Computed values

1. Ge3SiO8 [C2/m], under uniaxial strain of +2% in the [001] direction: HSE06@PBE theoretical lowest direct band-gap energy E_dir 4.245 eV
2. GaAlPSb [I212121], +1.8% shear strain between [100] and [001]: PBE0@PBE theoretical lowest direct band-gap energy E_dir 1.628 eV
3. HgZn2SeTe2 [P3m1], 2 GPa: B3LYP theoretical lowest direct band-gap energy E_dir 0.899 eV
4. cubic perovskite BaTiO3: HSEsol theoretical lowest direct band-gap energy E_dir 3.252 eV [experimental value: band gap = 3.41 eV (thermal gap from high-temperature equilibrium conductivity (above 600 C), conductivity minimum vs PO2)]
5. SrTiO3 [P4mm]: vdW-DF theoretical lowest direct band-gap energy E_dir 2.419 eV [experimental value: SrTiO3 (Pm-3m): smallest direct gap = 3.85 eV (spectroscopic ellipsometry at room temperature)]
6. Pb2ZrTiO6 [Imm2], under +2.25% shear between [001] and [010]: PBEsol theoretical lowest direct band-gap energy E_dir 2.766 eV
7. zinc-blende ZnS: WC theoretical lowest direct band-gap energy E_dir 2.232 eV [experimental value: band gap = 3.8 eV (zincblende, direct)]
8. Li2SrGeS4 [I-42m], -1.6% biaxial strain in the (001) plane: GLLB-SC theoretical lowest direct band-gap energy E_dir 3.640 eV [experimental value: unstrained Li2SrGeS4 (I-42m): band gap = 3.75 eV (powder, optical absorption edge)]
9. InGaS3 [R3c]: revPBE+D3(BJ) theoretical lowest direct band-gap energy E_dir 0.294 eV [experimental value: InGaS3 (P61): band gap = 2.73 eV (imaging spectroscopic ellipsometry)]
10. rhombohedral MoS2, under +1.5% shear between [0001] and [11-20]: HSE06@PBE theoretical lowest direct band-gap energy E_dir 2.271 eV
11. P2S3 [P21/c], in the P2Se3 lattice: PBE+D3(BJ) theoretical lowest direct band-gap energy E_dir 1.508 eV
12. SnSi7C8 [P3m1], +1.5% uniaxial strain along [11-20]: HSE06@PBE theoretical lowest direct band-gap energy E_dir 3.257 eV